gamma-GaSe (R3m), +1.5% uniaxial strain along [11-20], other dimensions held by r2SCAN+D3(BJ) → direction-averaged hole mass mh (harmonic mean) 0.307 m0, energy difference ΔE with respect to the unstrained lattice 1.570 meV/atom, uniaxial stress (tension positive) 1.523 GPa; vs observed: GaSe (phase not stated): hole mass 0.5 m_e (density-of-states, approximate value, p-type, Hall constant)
Mg2SnHg2S5 (R3m) by HSE06 → density of electronic states g(E) within roughly 0.2 eV on either side of the Fermi level 0.113 states/eV per atom
C9H8BrNS (P-1, No. 2) by LDA → direction-averaged hole mass mh (harmonic mean) 2.780 m0
silver indium selenide (R-3m, No. 166) by r2SCAN → atomic volume 22.6 A^3/atom; vs observed: AgInSe2 (I-42d): volume 27.00 Å³/atom (diffraction)
Y3Lu3Al2N (Fmm2, No. 42) by PBEsol → θD^el 306.1 K
C3H12GaN (R3m), at 8 GPa by PET-MAD-S 1.6+D3(BJ) (machine-learned potential) → atomic volume 6.8 A^3/atom; vs observed: C3H12GaN (R3m) at ambient pressure: volume 9.78 Å³/atom (150 K, diffraction)
Na2H2Te (C2/c, No. 15) by evGW0@r2SCAN → calculated band-gap energy 4.88 eV
Rh2Au (P-3m1) by vdW-DF2 → density of electronic states g(E) within roughly 0.2 eV on either side of the Fermi level 1.328 states/eV per atom, average Fermi velocity 3.540 10⁵ m/s
CrNiF6 (R-3, No. 148) by r2SCAN → calculated band-gap energy 0.32 eV
TaNb2VN4 (Pmm2, No. 25), under biaxial strain of +1% in the (001) plane by r2SCAN → min. optical phonon freq. at Γ (imag. as negative) 176.4 1/cm
Ta3WB3 (R3m, No. 160), pressurized to 6 GPa by r2SCAN → density of electronic states g(E) within roughly 0.2 eV on either side of the Fermi level 0.386 states/eV per atom
NaBa2O6Cl (Fm-3m) by MACE-MPA-0 (machine-learned potential) → atomic volume 15.5 A^3/atom